DFT results

EAM (force field) predicts that AgAl3Cu2 [No. 164] has a cell volume per atom of 15.5 A^3/atom.

mTASK predicts that Y4C3 [I-43d] has a direction-averaged hole mass mh (harmonic mean) of 0.257 m0.

HSE06 gives Ga2IrNi3Re2 [No. 115] a mean density of states in a window of roughly ±0.2 eV centred on EF of 0.562 states/eV per atom.

PBEsol predicts that MoNi2Ti4W [No. 123] has a lowest Γ-point phonon frequency excluding acoustic modes (imaginary reported as negative) of 93.40 1/cm.

BLYP gives A15 Ti3Ir [Pm-3n] (+1% uniaxial strain along [001]) a mean density of states in a window of roughly ±0.2 eV centred on EF of 1.444 states/eV per atom.

PBEsol gives GaIr2U2 [No. 127] an a of 7.351 Å, a cell parameter along the c axis of 3.537 Å, a crystallographic density Dx of 16.16 g cm⁻³ and a mean NN distance of 2.706 Å.

MVS predicts that Bi2Te3 [Fdd2] (+2% biaxial strain in the (100) plane) has a computed band gap of 0.84 eV. Experiment gives unstrained Bi2Te3 (R-3m) a band gap of 0.21 eV.

PBEsol predicts that Mg3Cd3S4Se2 [P3m1] has a computed minimum vertical band gap of 1.327 eV.

HISS gives CuScTe2 [No. 166] a cell volume per atom of 24.7 A^3/atom.

rVV10 predicts that TaV2WTe8 [Imm2] has a mean density of states in a window of roughly ±0.4 eV centred on EF of 0.567 states/eV per atom, an electron spin polarization in an energy window around EF of -5.10 % and a largest on-site spin moment of 1.007 μB.

PBEsol+DMFT predicts that SnB2VO6 [R-3] (-2.4% uniaxial strain along [0001], other dimensions held) has a maximum PM-phase persistent d-shell moment of 0.997 μB and a largest instantaneous d-shell moment m_inst of 1.530 μB.

PBEsol predicts that CGeLaSiW2 [No. 99] has a K0 of 185 GPa.

PBEsol predicts that Ge2HfO8Ti [No. 44] (+1.5% biaxial strain parallel to (001)) has a strain energy Es of 4.781 meV atom⁻¹ and an avg. in-plane stress (+ = tension) of 5.030 GPa.

LDA gives AsCCo2Cr4 [No. 164] (constrained to the Cr4Zn2CAs lattice) a computed band gap of 0.00 eV.

r²SCAN+D3(BJ) gives GeS4Se6Sn4 [No. 156] a direction-averaged hole mass mh (harmonic mean) of 0.596 m0.

PET-OMat-S (machine-learned potential) predicts that Ni8PdAu3 [P-6m2] has a formation energy from the elements of 0.20 eV/atom.

MS2 predicts that HfN2Pb [No. 129] has an effective mass of electrons of 0.18 m0.

MACE-MPA-0 (machine-learned potential) predicts that CdTe8Zn7 [No. 160] has a cell volume per atom of 30.7 A^3/atom.

PBEsol predicts that CoPd4 [No. 87] (moments aligned ferromagnetically) has a magnetic moment per atom of 0.68 μ_B/atom.

PBEsol predicts that HgCd3Zn4Te8 [R3m] has a direction-averaged hole mass mh (harmonic mean) of 0.121 m0.

PBEsol predicts that Ge2Se2TiZr [No. 99] has a cell volume per atom of 17.6 A^3/atom.

LAK predicts that Al2SnTe [No. 122] (remark: doubtful) has an effective mass of electrons of 0.19 m0.

MACE-MPA-0 (machine-learned potential) predicts that Co4GeMo2PtSi4 [No. 107] has a K0 of 244 GPa.

r2SCAN gives Ge2NiPd2Ti [No. 115] a formation energy from the elements of -0.32 eV/atom.

PET-OMat-S (machine-learned potential) predicts that F7KTi2 [No. 65] has a cell volume per atom of 13.6 A^3/atom.

r2SCAN predicts that InIr4TlU4 [No. 83] (+2.25% equibiaxial strain in (001), other strain components zero) has a mean density of states in a window of roughly ±0.2 eV centred on EF of 1.203 states/eV per atom, an electron spin polarization in an energy window around EF of 44.78 % and a largest on-site spin moment of 1.916 μB.

PET-MAD-S 1.6 (machine-learned potential) predicts that SnTi2 [No. 194] (+3% [11-20] uniaxial strain) has a cell volume per atom of 18.4 A^3/atom. When unstrained SnTi2 (P63/mmc) is measured, the volume is 17.81 Å³/atom (diffraction).

PBEsol predicts that CoCu [No. 164] has a cell volume per atom of 10.9 A^3/atom.

HSE06 predicts that IrMn [No. 123] (sheared by +3.6% between the [110] and [001] axes) has a mean density of states in a window of roughly ±0.4 eV centred on EF of 0.676 states/eV per atom and an electron spin polarization in an energy window around EF of -23.08 %.

rev-vdW-DF2 predicts that SSe3Te2TiZr2 [No. 8] has a cell volume per atom of 25.7 A^3/atom.

PBEsol gives HgS2Te3Zn4 [No. 160] (+0.5% biaxial strain parallel to (0001)) a cell volume per atom of 25.7 A^3/atom.

r2SCAN gives Co2Hf2InIr2Si [No. 115] a crystallographic density Dx of 13.57 g cm⁻³, a mean NN distance of 2.672 Å, an a of 4.584 Å, a cell parameter along the c axis of 5.835 Å and an average distance from the Si site to its 14 nearest neighbors of 2.874 Å.